Calculated properties

We ran LDA on the $\mathrm{S_{P}}$ defect (site 6 of 6) in AlGa$_2$InP$_4$ (space group Amm2) (substitution level 1/16) and found that its theoretical widest DOS gap near the Fermi level E$_F$ is 0.876 eV and its theoretical ε(lowest unoccupied) − ε(highest occupied) is 0.000 eV.
We ran HSE06 on the $\mathrm{Re_{Si}}$ defect (site 2 of 3) in open-framework silicon (Si24) (substitution level 1/36) and found that its theoretical widest DOS gap near the Fermi level E$_F$ is 0.585 eV, its theoretical ε(lowest unoccupied) − ε(highest occupied) is 0.585 eV, its net spin magnetic moment per cell is 1 Bohr magnetons and its max. atomic spin moment m$_s$ is 0.686 Bohr magnetons. Experiment gives undoped Si (open-framework Si24, Cmcm) a band gap of 1.3 eV (quasidirect).
When In$_2$Sc$_3$Y$_3$N$_8$ (space group R-3m) is calculated with LDA, the theoretical widest DOS gap near the Fermi level E$_F$ is 0.453 eV and the theoretical ε(lowest unoccupied) − ε(highest occupied) is 0.453 eV.
We ran r2SCAN on the $\mathrm{Ti_{In}}$ defect in chalcopyrite silver indium selenide (space group I-42d) (substitution level 1/8) and found that its theoretical widest DOS gap near the Fermi level E$_F$ is 0.679 eV and its theoretical ε(lowest unoccupied) − ε(highest occupied) is 0.000 eV. Experimentally, undoped AgInSe2 (chalcopyrite, I-42d) has a band gap of 1.24 eV (direct).
We ran r2SCAN on the $\mathrm{In_{Ge}}$ defect in potassium germanium chloride (KGeCl$_3$) (space group P2$_1$/m) (substitution level 1/6) and found that its theoretical widest DOS gap near the Fermi level E$_F$ is 2.066 eV and its theoretical ε(lowest unoccupied) − ε(highest occupied) is 1.070 eV.
We ran PBEsol+D3(BJ) on the neutral $\mathrm{V_{Se}}$ defect (site 3 of 3) in Ga$_8$Te$_4$Se$_3$S (space group P1) (32 atoms per supercell) and found that its theoretical widest DOS gap near the Fermi level E$_F$ is 0.363 eV and its theoretical ε(lowest unoccupied) − ε(highest occupied) is 0.363 eV.
We ran r²SCAN+D3(BJ) on NaLaTi2O6 (space group R3) and found that its theoretical widest DOS gap near the Fermi level E$_F$ is 2.681 eV and its theoretical ε(lowest unoccupied) − ε(highest occupied) is 2.681 eV.
When the $\mathrm{As_{Ge}}$ defect (6-fold site) in titanite-type CaGe$_2$O$_5$ (space group C2/c) (x_As = 25%) is calculated with PBEsol, the theoretical widest DOS gap near the Fermi level E$_F$ is 1.565 eV and the theoretical ε(lowest unoccupied) − ε(highest occupied) is 0.000 eV.
We ran HSE06 on AlCr$_2$ScS$_6$ (space group R3) and found that its theoretical widest DOS gap near the Fermi level E$_F$ is 1.543 eV, its theoretical ε(lowest unoccupied) − ε(highest occupied) is 1.543 eV and its max. atomic spin moment m$_s$ is 3.054 Bohr magnetons.
When the neutral $\mathrm{V_{Se}}$ defect (site 7 of 7) in Ga$_4$In$_4$SSe$_7$ (space group P1) (32 atoms per supercell) is calculated with rVV10 (remark: doubtful: it relaxed to a cell whose proportions differ from the given one's by over 8%), the theoretical widest DOS gap near the Fermi level E$_F$ is 0.257 eV and the theoretical ε(lowest unoccupied) − ε(highest occupied) is 0.257 eV.
When BaGe$_3$Se$_4$ (space group Pm) is calculated with HSE06, the theoretical widest DOS gap near the Fermi level E$_F$ is 0.966 eV and the theoretical ε(lowest unoccupied) − ε(highest occupied) is 0.966 eV.
We ran HISS on P substituting for N in Sr3NBi (space group Pm-3m) (1 in 7) and found that its theoretical widest DOS gap near the Fermi level E$_F$ is 1.223 eV and its theoretical ε(lowest unoccupied) − ε(highest occupied) is 1.223 eV. In experiments on undoped Sr3NBi (Pm-3m), the band gap is 0.89 eV (powder, diffuse reflectance).
When V$_2$Bi$_4$O$_{11}$ (space group P-1) is calculated with DD-RSH-CAM, the theoretical widest DOS gap near the Fermi level E$_F$ is 4.385 eV and the theoretical ε(lowest unoccupied) − ε(highest occupied) is 4.385 eV.
When the $\mathrm{Hg_{Zn}}$ defect in ZnCdSeTe (space group I2$_1$2$_1$2$_1$) (substitution level 1/8) is calculated with HSE06, the theoretical widest DOS gap near the Fermi level E$_F$ is 1.392 eV and the theoretical ε(lowest unoccupied) − ε(highest occupied) is 1.392 eV.
We ran HSEsol on a neutral O interstitial in BaSrGeO4 (space group P21/m) (28-atom cell) and found that its theoretical widest DOS gap near the Fermi level E$_F$ is 4.975 eV and its theoretical ε(lowest unoccupied) − ε(highest occupied) is 4.975 eV.
When the $\mathrm{Pb_{La}}$ defect (site 2 of 2) in NbLa$_2$NaO$_6$ (space group R3) (substitution level 1/6) is calculated with HSE12, the theoretical widest DOS gap near the Fermi level E$_F$ is 2.966 eV, the theoretical ε(lowest unoccupied) − ε(highest occupied) is 1.313 eV, the net spin magnetic moment per cell is 1 Bohr magnetons and the max. atomic spin moment m$_s$ is 0.165 Bohr magnetons.